First-principles data

compound, symmetry, case, measured, method, remark, result
CuZn2Al6, P-62m, -, -, DFT (PBEsol), -, volume 15.2 Å³/atom
CdHgZn2Te4, Cm, -, -, hybrid DFT (HSE06), -, calculated smallest direct gap 1.232 eV
CaMgSe2, R-3m, -, -, DFT (PBEsol), -, mean electron mass 0.41 m_e
CsAlSi, P-6m2, -, -, AM05, without LO-TO splitting, top optical phonon 428 cm-1
CaBi, P6_3/mmc, -, -, PET-OMat-S (machine-learned potential), without LO-TO splitting, top optical phonon 174 cm-1
BeTe, P4_2/mnm, -, -, DFT (PBEsol), -, volume 23.2 Å³/atom
ordered W0.75Mo0.25Ta2, Immm, at 8 GPa, -, DFT (PBEsol), -, density of states within about 0.4 eV of the Fermi level 0.901 states/eV per atom
Hf2BC, Amm2, -, -, DFT (PBEsol), -, lowest optical phonon at the zone centre (negative if imaginary) 154.5 cm⁻¹
rock-salt ZrC, Fm-3m, -, -, DFT (r2SCAN), -, electron-phonon coupling constant λ 0.197; electrons' mean free path at 300 K 20.27 nm
AgBiOSe, P4/nmm, +3% isotropic strain within the (110) plane, -, DFT (PBEsol), -, "energy relative to the unstrained cell 14.49 meV/atom; mean in-plane stress, positive in tension 3.962 GPa"
Hf2ZrNbN4, P4mm, -, -, DFT (PBEsol), without LO-TO splitting, top optical phonon 606 cm-1
Ta9Sn2Pb, C2/m, -3.6% biaxial strain in the (100) plane, -, PET-OMAD-S (machine-learned potential), without LO-TO splitting, top optical phonon 213 cm-1
ScAgCd2, Fm-3m, +0.8% isotropic strain within the (111) plane, -, hybrid DFT (HSE06), without LO-TO splitting, top optical phonon 207 cm-1
Sc2MoAl2Ga, C2/m, +1.8% shear strain between [010] and [100], -, PET-OMAD-S (machine-learned potential), without LO-TO splitting, top optical phonon 422 cm-1
CsBeCl3, Cmc2_1, -, -, DFT (PBEsol), doubtful, hole mass (harmonic mean over directions) 2.206 m_e
LiSb3O4Br2, Amm2, on the lattice of LiSb3O4Cl2, -, r²SCAN+D4, -, calculated band gap 1.95 eV
CsKLi2Sn2S4, Cm, -, -, PET-OMAD-S (machine-learned potential), -, energy of formation -0.97 eV/atom
InGa3P3Sb, Pm, sheared by +2.25% between the [010] and [100] axes, -, DFT (PBEsol), without LO-TO splitting, top optical phonon 342 cm-1
NaBaAgVSe4, I-4, -, -, PET-OMat-S (machine-learned potential), -, energy of formation -0.96 eV/atom
CaCdAsH, P63mc, -, -, GAM, doubtful, static permittivity 23.0
HfNiSi, P4/nmm, -, -, HISS, -, calculated band gap 0.00 eV
BeAg2GeO4, I-4, -, -, DFT (PBEsol), -, energy of formation -1.33 eV/atom
LaTiC, Pmmn, fixed LaScC cell, -, hybrid DFT (HSE06), -, calculated band gap 0.00 eV
SiO2, C2221, +2.4% shear strain between [100] and [010], "unstrained SiO2 (hexagonal, P3121): band gap = 8.9 eV (direct)", hybrid DFT (HSE06), -, calculated band gap 7.51 eV
NbIrTiAl, F-43m, -, -, DFT (PBEsol), not the ground state; without LO-TO splitting, top optical phonon 312 cm-1
Ti2N, P-3m1, -, "Ti2N (P42/mnm): formation enthalpy = -397.4 kJ/mol, or -1.373 eV/atom (handbook value quoted as experimental)", TM, -, energy of formation -1.36 eV/atom
A15 Cr3Ge, -, -2% isotropic strain within the (001) plane, "unstrained Cr3Ge (A15, Pm-3n): band gap = 0 eV (a metal, no gap)", hybrid DFT (HSE06), -, calculated band gap 0.00 eV
ScRhZn2Cd2, Imm2, -, -, hybrid DFT (HSE06), -, volume 17.0 Å³/atom
Cu2CrScO4, C2/m, -, -, mBEEF, -, largest spin moment on one atom 2.935 μB
Al3PAs2, P3m1, -, -, PET-OMAD-S (machine-learned potential), -, bulk modulus 72 GPa
In2GaAl2As5, R3m, at 1 GPa, -, PET-OMat-S (machine-learned potential), -, volume 25.5 Å³/atom
Sr2GaTaO6, C2/m, -, -, DD-r²SCANH+SOC, -, calculated smallest direct gap 6.692 eV